| crystal | symmetry | case | theory | remark | result | experimental value |
|---|---|---|---|---|---|---|
| In3AlSb2As2 | Cmm2 | - | PBEsol | - | average volume per atom 30 Å³/atom | - |
| Sn4SrBa3O12 | P-42m | - | PBEsol | - | theoretical band gap Eg 0.9 eV | - |
| Ga5InAs2Sb4 | P3m1 | neutral As vacancy (V(As)) (next to 1 Ga and 3 In), pure-element reservoirs, 36-atom supercell | PET-OMat-S (machine-learned potential) | - | energy of formation 2.2 eV | - |
| zincblende gallium nitride | F-43m | (110) slab, 9.6 Å thick film | BLYP | - | conduction band minimum below the vacuum level 4.2 eV | GaN (P63mc): electron affinity 4.06 eV (approximate) |
| Li2Na2TeSe | R3m | Zn at the Na position (Zn(Na)) (next to 6 Li, 1 Se and 3 Te), doped with 12.5% zinc | PBEsol | doubtful | net spin magnetization integrated over the cell 0.184 μB; largest single-site spin moment (m_max) 0.036 μB | - |
| TaW3Si8 | Fmmm | As substituting for Si (next to 5 Si and 5 W), 1 in 16 | WC | doubtful: it includes the strain energy of another functional's geometry | energy of substitution 1.0 eV | - |
| SnSiO4 | C2221 | - | MACE-MPA-0 (machine-learned potential) | - | modulus of rigidity (Hill average) 19.84 GPa; E_VRH 44.29 GPa; νH 0.116; polycrystalline longitudinal sound velocity 3.747 km/s; transverse elastic wave velocity in the polycrystal 2.469 km/s; elastic-constant Debye temperature TD 307.5 K | - |
| Ga2Al2PAs3 | R3m | (11-20) surface, 5.9 Å film | LDA | - | ionisation energy 5.5 eV | - |
| zinc-blende SiGe | F-43m | (110) surface, 9.9 Å film, hydrogen-capped | HSE06@PBE | - | ionisation energy 4.9 eV | - |
| InAl2Ga3N6 | P31m | - | PBEsol+D3 | - | harmonic average of the effective mass of holes over crystal directions 0.490 m₀; enthalpy of mixing ΔH_mix from the P3m1 end members GaAlN2 and GaInN2 -24.70 meV atom⁻¹ | - |
| Sr2PH | P3m1 | - | PBEsol | - | theoretical band gap Eg 1.5 eV | - |
| In2SeS | P3m1 | sheet, 2 layers | PBE+D3(BJ) | - | cleavage energy 0.3 J m⁻² | - |
| pyrite-type tin dioxide | - | - | PET-OMAD-S (machine-learned potential) | - | bulk modulus K 203 GPa | bulk modulus 307 GPa (powder, diamond-anvil X-ray diffraction) |
| B2NP | R3m | neutral P vacancy (V(P)), supercell of 52 atoms | PBEsol | - | largest single-site spin moment (m_max) 0.343 μB | - |
| TiHf4S10 | C2/m | - | PET-OMAD-S+D3(BJ) (machine-learned potential) | - | average volume per atom 20 Å³/atom | - |
| Al2GaSb3 | P3m1 | neutral Sb vacancy (V(Sb)) (next to 3 Al and 1 Ga), pure-element reservoirs, 24-atom supercell | SCAN | doubtful: it includes the strain energy of another functional's geometry | energy of formation 3.7 eV | - |